Simulation summary

Cd2MgZnO4 (P-4m2), 2 + 2 superlattice / DFT (PBEsol) / atomic volume 13.8 Å³/atom
2H-aluminum phosphide / MACE-MPA-0 (machine-learned potential) / atomic volume 20.8 Å³/atom
tetragonal PtAu (#129), 2 + 2 superlattice / DFT (PBE) / atomic volume 16.7 Å³/atom
tetragonal Fe2CuNi (#123) / EAM (force field) / atomic volume 11.6 Å³/atom
monoclinic NaLiMgGeO4 (#8), 1 + 1 superlattice / SevenNet-0 (machine-learned potential) / atomic volume 10.1 Å³/atom
trigonal BaSrCd4As4 (#164), 2 + 2 superlattice / MACE-MPA-0 (machine-learned potential) / atomic volume 27.4 Å³/atom
orthorhombic perovskite potassium niobate / DFT (PBE) / atomic volume 13.4 Å³/atom; vs experiment: volume 12.94 Å³/atom (diffraction)
orthorhombic HfTiSi2O8 (#65), 1 + 1 superlattice / DFT (PBEsol) / atomic volume 9.6 Å³/atom
rhombohedral CoNiSi4 (#166) / MACE-MPA-0 (machine-learned potential) / atomic volume 13.1 Å³/atom
CuAu-ordered Ga2AsP (P-4m2), 1 + 1 superlattice / DFT (PBE) / atomic volume 22.2 Å³/atom
cubic lanthanum aluminate (#221) / DFT (PBEsol) / atomic volume 10.8 Å³/atom; vs experiment: volume 11.08 Å³/atom (diffraction)
TiSiO4 (Cmmm) / AM05 / atomic volume 9.1 Å³/atom
tetragonal TaTiCo4Al2 (#123), 2 + 2 superlattice / PET-OMat-S (machine-learned potential) / atomic volume 12.7 Å³/atom
tetragonal KLaHfSnO6 (#99), 1 + 1 superlattice / MACE-MPA-0+D3(BJ) (machine-learned potential) / atomic volume 13.6 Å³/atom
orthorhombic Cd2Zn2S3Te (#25) / DFT (PBE) / atomic volume 25.2 Å³/atom
hexagonal YAuSn (#186) / PET-OMat-S (machine-learned potential) / atomic volume 23.9 Å³/atom; vs experiment: volume 22.87 Å³/atom (diffraction)
monoclinic FePtNi2 (#10) / EAM (force field) / atomic volume 11.6 Å³/atom
monoclinic Si3GeSn2 (#8) / GFN1-xTB (tight binding) / atomic volume 25.2 Å³/atom
monoclinic K4Cl2IBr (#10), 1 + 1 superlattice / MACE-MPA-0 (machine-learned potential) / atomic volume 37.0 Å³/atom
InAlN2 (Cm) / DFT (PBEsol) / atomic volume 12.8 Å³/atom
tetragonal Mg2CdAs2 (#115) / DFT (PBE) / atomic volume 22.1 Å³/atom
orthorhombic TaTiRu2Rh2Co2 (#47), 1 + 1 superlattice / SevenNet-0 (machine-learned potential) / atomic volume 13.7 Å³/atom
orthorhombic BeBrCl (#46), 1 + 1 superlattice / r2SCAN+rVV10 / atomic volume 24.1 Å³/atom
trigonal MoWAl2N4 (#156), 2 + 2 superlattice / DFT (PBEsol) / atomic volume 11.1 Å³/atom
trigonal TiMoSeS (#156) / DFT (PBE) / atomic volume 15.8 Å³/atom
tetragonal Sc2AlGaN4 (#123), 2 + 2 superlattice / DFT (PBE) / atomic volume 10.5 Å³/atom
monoclinic PdPtSi2 (#11), 1 + 1 superlattice / DFT (PBEsol) / atomic volume 14.7 Å³/atom
orthorhombic NbVW2Ge4Si4 (#51), 2 + 2 superlattice / DFT (PBE) / atomic volume 14.6 Å³/atom
hcp ruthenium / PW91 / atomic volume 13.8 Å³/atom; vs experiment: volume 13.57 Å³/atom (diffraction)
trigonal HfZrW2C2 (#156), 1 + 1 superlattice / PET-MAD-S 1.6 (machine-learned potential) / atomic volume 14.0 Å³/atom
YAuGe (P63mc) / PET-OMat-S (machine-learned potential) / atomic volume 21.2 Å³/atom; vs experiment: volume 20.52 Å³/atom (diffraction)
hexagonal KGeSb (#186) / PET-OMAD-S (machine-learned potential) / atomic volume 31.2 Å³/atom